Simulation summary

At the PW91 level, the (010) facet of cobalt hafnium zirconium silicide (Co4HfZrSi4) (C2/m) (5.6 Å thick film) shows an E_vac − E_F of 4.51 eV.

According to optB88-vdW, the (110) facet of In2PAs (I-42d) (6.4 Å thick film) has an ionisation energy of 5.12 eV.

According to revTPSS, lead titanium tin oxide (Pb2TiSnO6) (I4mm) (remark: doubtful: it includes the strain energy of another functional's geometry) has an enthalpy of formation of -1.84 eV atom⁻¹.

According to LDA, the (110) facet of Sr-Mg compound SrMg (Pm-3m) (14.8 Å thick film) has a N(E) within ~0.2 eV of E_F of 0.986 states/eV per atom.

At the vdW-DF-cx level, the (010) surface of HfTiO4 (Pc) (4.7 Å film) shows a conduction band minimum below the vacuum level of 4.00 eV.

According to PBEsol, the point defect Sb_Mg in perovskite potassium trifluoromagnesate (sublattice concentration 1/7) has a lattice parameter a of 4.079 angstrom, a ⟨d_NN⟩ (dopant site, 6-fold coordination) of 2.273 angstrom and a volume change per atom of 7.162 %.

According to CHGNet 0.3.0 (machine-learned potential), C40 chromium disilicide has a cell volume per atom of 11.9 Å^3/atom. In experiments on it, the volume is 12.02 Å³/atom (diffraction).

According to SevenNet-l3i5 (machine-learned potential), the neutral point defect v_S in sodium zinc sulfide (Na2ZnS2) (Ibam) (supercell size: 30 atoms, reference: pure elements) has a ΔE_f of 2.92 eV.

At the PBEsol level, the (110) facet of rock-salt indium monophosphide (Fm-3m) (7.8 Å thick film) shows an E_vac − E_F of 4.90 eV. Measurements on InP (F-43m) find a work function of 4.45 eV (single crystal, (110) face, n-type surface).

At the optB86b-vdW level, the neutral point defect S_Se (site 3 of 4) in Ga2Se2S (P1) (supercell size: 30 atoms, reference: pure elements) (remark: doubtful: it includes the strain energy of another functional's geometry) shows a ΔE_f of -0.32 eV.

At the PET-MAD-S 1.6 (machine-learned potential) level, N substituting for S in Ge2SSe (Pmn21) (1 in 8) (remark: doubtful: it includes the strain energy of another functional's geometry) shows a substitution energy E_sub of 1.73 eV.

According to PBEsol, marcasite-type FeSe2 (Pnnm) has a lattice parameter a of 4.728 angstrom, a length of lattice vector b of 5.695 angstrom and a unit-cell edge length c of 3.548 angstrom. Measurements on it find a = 4.801, b = 5.787, c = 3.586 Å (single crystal, on the paper's own axes).

According to PBEsol, tantalum chromium niobium carbide (TaCr4NbC6) (Pmmm) has a ρ_calc of 8.219 g/cm3, a nearest-neighbor distance averaged over all atoms of 2.060 angstrom, a lattice parameter a of 2.996 angstrom, a length of lattice vector b of 4.251 angstrom, a unit-cell edge length c of 8.786 angstrom and an average distance between Ta and its 6 nearest neighbours of 2.152 angstrom.

At the r²SCAN level, kyanite (Al2SiO5) shows an enthalpy of formation of -3.26 eV atom⁻¹. Experimentally, it has a formation enthalpy of -2593.8 kJ/mol (kyanite, 298.15 K).

According to PBEsol, the (11-20) facet of Zn3S2Se (R3m) (7.7 Å thick film) has an ionisation energy of 6.00 eV.

At the rVV10 level, a freestanding sheet of orthorhombic germanium(II) sulfide (Pnma) (2L) shows a cleavage energy E_cl of 0.55 J/m².

According to PBEsol, the point defect N_C (next to 1 Si and 3 Ti) in TiSiC2 (R3m) (6.25% N-doped) has a lattice parameter a of 3.164 angstrom, a unit-cell edge length c of 15.94 angstrom, a ⟨d_NN⟩ (dopant site, 4-fold coordination) of 1.947 angstrom and a volume change per atom of -0.573 %.

According to PBE, the (010) facet of nickel monogermanide (NiGe) (Pmmn) (6.7 Å thick film) has a specific surface energy of 1.07 J/m².

At the optB88-vdW level, a freestanding sheet of GeIn2Te4 (R-3m) (1 monolayer) shows an E_vac − E_F of 5.25 eV.

According to r²SCAN+rVV10, a freestanding sheet of Sc2Ge2S5 (P-3m1) (1 monolayer) has a computed band-gap energy of 1.18 eV.

According to PBEsol, rhombohedral sodium metaniobate (R3c) has a B_0 of 117 GPa. When NaNbO3 (Pbcm) is measured, the bulk modulus is 157.5 GPa (298 K).

At the PBEsol level, Ge5SiN8 (Pm) shows a lattice parameter a of 7.973 angstrom, a length of lattice vector b of 3.054 angstrom and a unit-cell edge length c of 7.989 angstrom.

According to SevenNet-0+D3(BJ) (machine-learned potential), ZnPO3 (R3) has an enthalpy of formation of -1.56 eV atom⁻¹.

At the PET-OMat-S (machine-learned potential) level, the neutral point defect Te_i in SnGe2SeTe2 (P3m1) (supercell size: 24 atoms, reference: pure elements) shows a ΔE_f of 2.15 eV.